crystal, symmetry, system, experiment, functional, remark, result
titanium niobium carbide TiNbC2, R-3m, "B_C center, substitution level 1/14", -, DFT-LDA, doubtful: it includes the strain energy of another functional's geometry, substitution energy E_sub 0.5 eV
HgCd5S3Se3, Pm, -, -, PBE+rVV10L, doubtful: it includes the strain energy of another functional's geometry, E_f -0.5 eV atom⁻¹
Ge4SSe3, Pm, "Al_Ge center (site 4 of 4), dopant: Al, 25%", -, r2SCAN meta-GGA, -, theoretical electronic gap between occupied and empty levels 0.000 eV
TiRuNiAl intermetallic, P4mm, "(1 1 0) face, 10.7 Å slab", -, SevenNet-l3i5 (machine-learned potential), -, surface energy γ 1.6 J/m2
Sn3TiS7Se, -, "Se_S^× center (site 3 of 5) in a sheet, 36-site supercell, all Δμ = 0 relative to the elemental phases", -, SevenNet-0 (machine-learned potential), -, E_f 0.1 eV
W2Nb2S6TeSe, Pm, -, -, SCAN, doubtful, density of states within about 0.4 eV of the Fermi energy 0.391 states/eV per atom
SnHfSeSTe2, -, two-dimensional (2D) nanosheet, -, DFT (PBE), -, ⟨d_NN⟩ 2.711 Å; geometric thickness (center to center of the outermost atoms) 3.757 Å; unit-cell edge length a 7.674 Å; cell length b 13.72 Å; mean bond length at the Se site for 3-fold coordination 2.736 Å; mean bond length at the S site for 3-fold coordination 2.625 Å
Si2CGe, P3m1, "Ga_Si center (4-fold site), substitution level 1/18", -, DFT (PBEsol), -, unit-cell edge length a 3.382 Å; unit-cell parameter c 6.051 Å; ΔV/V (per-atom volumes) -0.634 %
BN, Fmm2, "sheet, 1 layer", -, r2SCAN meta-GGA, -, ionisation energy 6.0 eV
Hf3SSe2Te3, -, "V_Te^× center (site 2 of 3) in a sheet, 27-site supercell, all Δμ = 0 relative to the elemental phases", -, DFT (PBEsol), doubtful: it includes the strain energy of another functional's geometry, E_f 2.5 eV
SnSb2Te4, R-3m, "two-dimensional (2D) nanosheet, 2-layer slab", -, rVV10, -, ionisation energy 4.9 eV
lanthanum yttrium niobium oxide LaYNb2O8, C2, "Mo_Nb center (site 2 of 2), substitution level 1/4", -, PBE0@PBE, -, theoretical largest E_g near the Fermi energy 2.760 eV; theoretical electronic gap between occupied and empty levels 2.402 eV; net μ_spin per cell 1 μB; largest single-site spin moment (m_max) 0.724 μB
SiNb2N3, P-3m1, "(10-10) surface, 5.0 Å film", -, DFT (PBE), -, ⟨d_NN⟩ 1.926 Å; film thickness (nucleus to nucleus) 3.482 Å; minimum interatomic distance 1.815 Å
ZnPbSSe, P3m1, "In_Pb center (4-fold site), substitution level 1/8", -, PBE+D3(BJ), doubtful, net μ_spin per cell 0.141 μB; largest single-site spin moment (m_max) 0.013 μB
Pb2SSe(11-20) slab, R3m, 8.4 Å slab, "bulk PbS0.5Se0.5 (alloy, Fm-3m): band gap = 0.33 eV (300 K)", HSE06@PBE, -, theoretical energy gap 1.7 eV
zirconium tin sulfide ZrSnS4, -, two-dimensional (2D) nanosheet, -, DFT (PBE), -, ionisation energy 6.5 eV
GaInPAs, P3m1, -, -, DFT (PBEsol), doubtful: it includes the strain energy of another functional's geometry, E_f -0.2 eV atom⁻¹
Cd2Mg5Hg3S8TeSe, Pm, -, -, MACE-MPA-0 (machine-learned potential), -, G_H 15.58 GPa; polycrystalline Young's modulus (Hill) 42.02 GPa; largest normal-mode wavenumber at the simulation cell's Brillouin-zone center 344.6 cm⁻¹; mixing energy relative to Cd2Hg8S8TeSe and Cd2Mg8S8TeSe in the Pm structure 8.691 meV atom⁻¹
indium gallium arsenide InGa3As4, Cm, "(0 1 0) face, 10.4 Å slab", -, DFT (PBE), -, surface energy γ 0.4 J/m2
GaAlAs2, Pmc21, -, -, DFT-LDA, -, mean atomic volume 22 Å³/atom
magnesium vanadium oxide MgV2O6, C2/m, "N_O center (3-fold site), dopant: N, 16.7%", -, DFT (PBEsol), -, theoretical largest E_g near the Fermi energy 1.060 eV; theoretical electronic gap between occupied and empty levels 0.765 eV
Nowotny–Juza ZnLiN(1 1 0) slab, -, 7.0 Å slab, -, RPBE+D3, -, electron affinity 2.2 eV
NaSb2, Fd-3m, -, -, r2SCAN meta-GGA, doubtful, density of states within about 0.4 eV of the Fermi energy 0.222 states/eV per atom
AlGaNAs(11-20) slab, P3m1, 5.4 Å slab, -, PET-OMAD-S (machine-learned potential), -, surface energy γ 0.5 J/m2
Al3P2As, P3m1, "(11-20) surface, 5.9 Å film", -, RPBE+D3, -, theoretical direct band gap 0.496 eV
wurtzite AlN, P63mc, "C substituting for N, 12.5% C", -, r2SCAN meta-GGA, -, unit-cell edge length a 3.142 Å; unit-cell parameter c 4.983 Å; average bond length at the dopant site (4 nearest neighbors) 1.955 Å; ΔV/V (per-atom volumes) 2.284 %
PAsO4, Pnma, "two-dimensional (2D) nanosheet, 1-layer slab", -, HSE06@PBE, -, theoretical direct band gap 6.377 eV
molybdenum nitride MoN2, P6_3/mmc, -, -, DFT-LDA, -, theoretical largest E_g near the Fermi energy 1.054 eV; theoretical electronic gap between occupied and empty levels 1.054 eV
PbSi5Ge6, P3m1, "Ga_Si center (site 3 of 5), dopant: Ga, 20%", -, WC, -, density of states within about 0.4 eV of the Fermi energy 0.168 states/eV per atom
ZrTaC2, P4/mmm, "(110) surface, 6.9 Å film", -, DFT (PBEsol), doubtful: it includes the strain energy of another functional's geometry, surface energy γ 1.8 J/m2
WSiC2, P3m1, "N substituting for C (next to 4 Si), 1 in 16", -, r2SCAN meta-GGA, -, density of states within about 0.4 eV of the Fermi energy 0.331 states/eV per atom
monoclinic CaC2-II(0 1 0) slab, -, 6.1 Å slab, -, DFT (PBE), -, electron affinity 3.0 eV